First-principles data

At the r2SCAN+U level, double perovskite strontium iron tungstate shows a largest local spin moment inside an integration sphere of 3.45 μ_B and a ΔE (lowest non-altermagnetic order minus lowest altermagnetic order) of -5.5 meV per magnetic atom. When Sr2FeWO6 (P21/c) is measured, the ordered moment is 3.86 μB (for Fe, 10 K, neutron powder diffraction).